{"formula": "NaLiTe", "sg": "P4/nmm", "xc": "DFT-r2SCAN", "net spin moment [μB per atom]": 0.00}
{"formula": "FeSc2AlO6", "sg": "P-6m2", "xc": "r²SCAN+U", "mean atomic volume [Å³ per atom]": 10.8}
{"formula": "CoPd5ZnS2", "sg": "I-4m2", "case": "double counting: fixed, bands: pbesol, kelvin: 600", "xc": "PBEsol+DMFT at 600 K with a fixed double counting", "DMFT magnetic-ion character of the band-edge states (lesser of the two edge values, 0 if there is no gap or a broad band defines it) [%]": 0.00}
{"formula": "Al3CO2", "sg": "P2_1/c", "xc": "DFT-r2SCAN", "calculated minimum direct band gap [eV]": 3.38}
{"formula": "Ca5PtSi2", "sg": "I4/mcm", "xc": "DFT-PBEsol", "mass density [g/cm^3]": 3.84, "decomposition energy (negative if stable) [meV per atom]": 81, "electronic density of states at the Fermi level N(EF) [per eV per atom]": 0.28}
{"formula": "Sc6MnNi", "sg": "Amm2", "xc": "DFT-r2SCAN", "mean atomic volume [Å³ per atom]": 21.2}
{"formula": "LiIn2RuO6", "sg": "R3", "xc": "DFT-r2SCAN", "mass density [g/cm^3]": 6.20, "decomposition energy (negative if stable) [meV per atom]": 77, "cohesive energy Ec [eV atom⁻¹]": 4.56}
{"formula": "LaAlSi2", "sg": "P-3m1", "xc": "DFT-r2SCAN", "mean atomic volume [Å³ per atom]": 21.8, "measured": "volume 21.80 Å³/atom (diffraction)"}